How well do first-principles methods describe Rb2AgVS4 (Fddd)?

Volume
- calculated, HSE06+D3: 26.24 Å³/atom
- calculated, r2SCAN+D3: 27.45 Å³/atom
- calculated, PBE+U: 29.86 Å³/atom
- calculated, MS2: 28.39 Å³/atom
- calculated, HSE06: 29.39 Å³/atom
- calculated, r2SCAN: 28.59 Å³/atom
- calculated, LDA: 25.36 Å³/atom
- calculated, revPBE: 32.28 Å³/atom
- calculated, PBE0: 29.17 Å³/atom
- calculated, r2SCAN+D4: 27.92 Å³/atom
- calculated, vdW-DF2: 30.31 Å³/atom
- calculated, vdW-DF3-opt2: 26.99 Å³/atom
- calculated, PBEsol: 27.28 Å³/atom
- calculated, PBE: 29.78 Å³/atom
- measured: 28.16 Å³/atom (diffraction)